[WC] PtTe (platinum telluride) [R-3m, #166] (remark: doubtful: it includes the strain energy of another functional's geometry): enthalpy of formation = -0.19 eV/atom
[PBE+D3] SnSi2C3 [Cmc2_1, #36] (remark: doubtful: it includes the strain energy of another functional's geometry): enthalpy of formation = 0.08 eV/atom
[LDA] Pb3SiC2 [P3m1, #156] (remark: doubtful: it includes the strain energy of another functional's geometry): enthalpy of formation = 0.82 eV/atom
[LDA] BiSbI6 [P312], sheet, 1 layer (remark: doubtful: it includes the strain energy of another functional's geometry): enthalpy of formation = -0.72 eV/atom
[GGA-PBEsol] YTaO4 [P21/c]: enthalpy of formation = -3.28 eV/atom [measured: YTaO4 (M' monoclinic, P2/c): formation enthalpy -2067 kJ/mol (powder, 298 K, oxide melt solution calorimetry with literature oxide enthalpies)]
[GGA-PBE] Cu2ScN2I [I-4m2, #119]: enthalpy of formation = -0.27 eV/atom
[MACE-MPA-0 (machine-learned potential)] Sn3MgO4 (tin magnesium oxide) [P-1, #2]: enthalpy of formation = -1.66 eV/atom
[r2SCAN+rVV10] In2TeSe [Cm, #8], 2D form, number of layers: 1 (remark: doubtful: it includes the strain energy of another functional's geometry): enthalpy of formation = -0.48 eV/atom
[GGA-PBE] Nb2MoCo9 intermetallic [R3m, #160] (remark: doubtful: it includes the strain energy of another functional's geometry): enthalpy of formation = -0.11 eV/atom
[PBE+D3(BJ)] NbSTe [R3m], sheet, 1 layer: enthalpy of formation = -0.67 eV/atom
[GGA-PBEsol] GaBP2 [R3m, #160]: enthalpy of formation = -0.16 eV/atom
[SevenNet-0+D3(BJ) (machine-learned potential)] Sb2S3 [C2/m], sheet, 1 layer: enthalpy of formation = -0.30 eV/atom
[PET-OMat-S (machine-learned potential)] In2Sb2Se3Te3 [Imm2, #44]: enthalpy of formation = -0.17 eV/atom
[rVV10] WMo3O12 [Pm]: enthalpy of formation = -2.13 eV/atom
[PET-OMAD-S (machine-learned potential)] Ta3NbV2N6 (tantalum niobium vanadium nitride) [P3, #143]: enthalpy of formation = -1.25 eV/atom
[revPBE+D3(BJ)] Si2CO2 [I-4m2, #119], 2D form, number of layers: 1: enthalpy of formation = -1.51 eV/atom